Task: estimate the r2SCAN+U result for O3-lithium chromium oxide (remark: without scattering by spins).
Answer: a-axis lattice thermal conductivity κ$_{lat}$ at 300 K (r2SCAN+U, phonon BTE) 20.25 W/mK, lattice thermal conductivity along the b axis at 300 K (BTE, r2SCAN+U) 20.25 W/mK, κ$_{L}$ along c at 300 K (r2SCAN+U, phonon BTE) 5.29 W/mK, largest eigenvalue of κ$_{lat}$ (r2SCAN+U, phonon BTE, T = 300 K) 20.25 W/mK and directionally averaged isotopically pure lattice thermal conductivity κ$_{lat}$ at 300 K from the Boltzmann transport equation with r²SCAN+U 15.52 W/mK

Q: What does r2SCAN+U give for MgV$_{2}$O$_{4}$ [I4$_{1}$/a] (remark: without scattering by spins)?
A: The a-axis lattice thermal conductivity κ$_{lat}$ at 300 K (r2SCAN+U, phonon BTE) is 34.83 W/mK, the lattice thermal conductivity along the b axis at 300 K (BTE, r2SCAN+U) is 34.83 W/mK, the κ$_{L}$ along c at 300 K (r2SCAN+U, phonon BTE) is 36.27 W/mK, the largest eigenvalue of κ$_{lat}$ (r2SCAN+U, phonon BTE, T = 300 K) is 36.27 W/mK and the directionally averaged isotopically pure lattice thermal conductivity κ$_{lat}$ at 300 K from the Boltzmann transport equation with r²SCAN+U is 35.54 W/mK.

Q: What does r2SCAN+U give for pseudobrookite magnesium dititanate?
A: The a-axis lattice thermal conductivity κ$_{lat}$ at 300 K (r2SCAN+U, phonon BTE) is 11.70 W/mK, the lattice thermal conductivity along the b axis at 300 K (BTE, r2SCAN+U) is 10.22 W/mK, the κ$_{L}$ along c at 300 K (r2SCAN+U, phonon BTE) is 10.77 W/mK, the largest eigenvalue of κ$_{lat}$ (r2SCAN+U, phonon BTE, T = 300 K) is 11.70 W/mK, the phonon mean free path at 50% cumulative lattice thermal conductivity at 300 K (BTE, r2SCAN+U) is 69.7 nm and the directionally averaged isotopically pure lattice thermal conductivity κ$_{lat}$ at 300 K from the Boltzmann transport equation with r²SCAN+U is 10.95 W/mK.

Q: What does r2SCAN+U give for copper(II) orthovanadate [P2$_{1}$/c] (remark: without scattering by spins)?
A: The a-axis lattice thermal conductivity κ$_{lat}$ at 300 K (r2SCAN+U, phonon BTE) is 6.95 W/mK, the lattice thermal conductivity along the b axis at 300 K (BTE, r2SCAN+U) is 7.50 W/mK, the κ$_{L}$ along c at 300 K (r2SCAN+U, phonon BTE) is 4.22 W/mK, the largest eigenvalue of κ$_{lat}$ (r2SCAN+U, phonon BTE, T = 300 K) is 7.50 W/mK and the directionally averaged isotopically pure lattice thermal conductivity κ$_{lat}$ at 300 K from the Boltzmann transport equation with r²SCAN+U is 5.79 W/mK.

Q: What does r2SCAN+U give for vanadium dioxide(M1) [P2$_{1}$/c] (remark: without scattering by spins)?
A: The a-axis lattice thermal conductivity κ$_{lat}$ at 300 K (r2SCAN+U, phonon BTE) is 5.76 W/mK, the lattice thermal conductivity along the b axis at 300 K (BTE, r2SCAN+U) is 4.73 W/mK, the κ$_{L}$ along c at 300 K (r2SCAN+U, phonon BTE) is 5.29 W/mK, the largest eigenvalue of κ$_{lat}$ (r2SCAN+U, phonon BTE, T = 300 K) is 6.13 W/mK and the directionally averaged isotopically pure lattice thermal conductivity κ$_{lat}$ at 300 K from the Boltzmann transport equation with r²SCAN+U is 5.36 W/mK.
Measurements on it find a thermal conductivity of 3.5 W/(m K) (polycrystal, 99% dense, 295 K, laser flash).

Q: What does r2SCAN+U give for MgNiMn₃O₈ [R3̄m] (remark: without scattering by spins)?
A: The a-axis lattice thermal conductivity κ$_{lat}$ at 300 K (r2SCAN+U, phonon BTE) is 22.82 W/mK, the lattice thermal conductivity along the b axis at 300 K (BTE, r2SCAN+U) is 22.82 W/mK, the κ$_{L}$ along c at 300 K (r2SCAN+U, phonon BTE) is 10.28 W/mK, the largest eigenvalue of κ$_{lat}$ (r2SCAN+U, phonon BTE, T = 300 K) is 22.82 W/mK and the directionally averaged isotopically pure lattice thermal conductivity κ$_{lat}$ at 300 K from the Boltzmann transport equation with r²SCAN+U is 18.90 W/mK.

Task: estimate the r2SCAN+U result for SrMnO2Br [Cmcm] (remark: without scattering by spins).
Answer: a-axis lattice thermal conductivity κ$_{lat}$ at 300 K (r2SCAN+U, phonon BTE) 3.43 W/mK, lattice thermal conductivity along the b axis at 300 K (BTE, r2SCAN+U) 1.31 W/mK, κ$_{L}$ along c at 300 K (r2SCAN+U, phonon BTE) 8.42 W/mK, largest eigenvalue of κ$_{lat}$ (r2SCAN+U, phonon BTE, T = 300 K) 8.42 W/mK and directionally averaged isotopically pure lattice thermal conductivity κ$_{lat}$ at 300 K from the Boltzmann transport equation with r²SCAN+U 4.41 W/mK

Task: estimate the r2SCAN+U result for VB$_{2}$O$_{4}$ [C2/c] (remark: without scattering by spins).
Answer: a-axis lattice thermal conductivity κ$_{lat}$ at 300 K (r2SCAN+U, phonon BTE) 37.55 W/mK, lattice thermal conductivity along the b axis at 300 K (BTE, r2SCAN+U) 39.77 W/mK, κ$_{L}$ along c at 300 K (r2SCAN+U, phonon BTE) 51.01 W/mK, largest eigenvalue of κ$_{lat}$ (r2SCAN+U, phonon BTE, T = 300 K) 51.10 W/mK and directionally averaged isotopically pure lattice thermal conductivity κ$_{lat}$ at 300 K from the Boltzmann transport equation with r²SCAN+U 42.46 W/mK

Task: estimate the r2SCAN+U result for Ca$_{2}$Ge$_{3}$O$_{8}$ [C2/m].
Answer: a-axis lattice thermal conductivity κ$_{lat}$ at 300 K (r2SCAN+U, phonon BTE) 7.45 W/mK, lattice thermal conductivity along the b axis at 300 K (BTE, r2SCAN+U) 6.05 W/mK, κ$_{L}$ along c at 300 K (r2SCAN+U, phonon BTE) 10.04 W/mK, largest eigenvalue of κ$_{lat}$ (r2SCAN+U, phonon BTE, T = 300 K) 10.10 W/mK, phonon mean free path at 50% cumulative lattice thermal conductivity at 300 K (BTE, r2SCAN+U) 43.0 nm and directionally averaged isotopically pure lattice thermal conductivity κ$_{lat}$ at 300 K from the Boltzmann transport equation with r²SCAN+U 7.70 W/mK

Q: What does r2SCAN+U give for high-temperature Na$_{2}$Ti$_{3}$Cl$_{8}$ (remark: without scattering by spins)?
A: The a-axis lattice thermal conductivity κ$_{lat}$ at 300 K (r2SCAN+U, phonon BTE) is 1.86 W/mK, the lattice thermal conductivity along the b axis at 300 K (BTE, r2SCAN+U) is 1.95 W/mK, the κ$_{L}$ along c at 300 K (r2SCAN+U, phonon BTE) is 1.48 W/mK, the largest eigenvalue of κ$_{lat}$ (r2SCAN+U, phonon BTE, T = 300 K) is 1.95 W/mK and the directionally averaged isotopically pure lattice thermal conductivity κ$_{lat}$ at 300 K from the Boltzmann transport equation with r²SCAN+U is 1.72 W/mK.

Task: estimate the r2SCAN+U result for CrHf$_{2}$O$_{6}$ [P$\bar{1}$] (remark: without scattering by spins).
Answer: a-axis lattice thermal conductivity κ$_{lat}$ at 300 K (r2SCAN+U, phonon BTE) 14.85 W/mK, lattice thermal conductivity along the b axis at 300 K (BTE, r2SCAN+U) 11.27 W/mK, κ$_{L}$ along c at 300 K (r2SCAN+U, phonon BTE) 11.40 W/mK, largest eigenvalue of κ$_{lat}$ (r2SCAN+U, phonon BTE, T = 300 K) 15.10 W/mK and directionally averaged isotopically pure lattice thermal conductivity κ$_{lat}$ at 300 K from the Boltzmann transport equation with r²SCAN+U 12.28 W/mK

Q: What does r2SCAN+U give for Li4Mn3O8 [R-3m] (remark: without scattering by spins)?
A: The a-axis lattice thermal conductivity κ$_{lat}$ at 300 K (r2SCAN+U, phonon BTE) is 16.74 W/mK, the lattice thermal conductivity along the b axis at 300 K (BTE, r2SCAN+U) is 16.74 W/mK, the κ$_{L}$ along c at 300 K (r2SCAN+U, phonon BTE) is 5.66 W/mK, the largest eigenvalue of κ$_{lat}$ (r2SCAN+U, phonon BTE, T = 300 K) is 16.74 W/mK and the directionally averaged isotopically pure lattice thermal conductivity κ$_{lat}$ at 300 K from the Boltzmann transport equation with r²SCAN+U is 13.11 W/mK.